C2H7N11 (P-1): calculated and measured properties

Volume. In the lab it is 10.09 Å³/atom (200 K, diffraction). Calculations give 9.51 Å³/atom with r2SCAN+rVV10.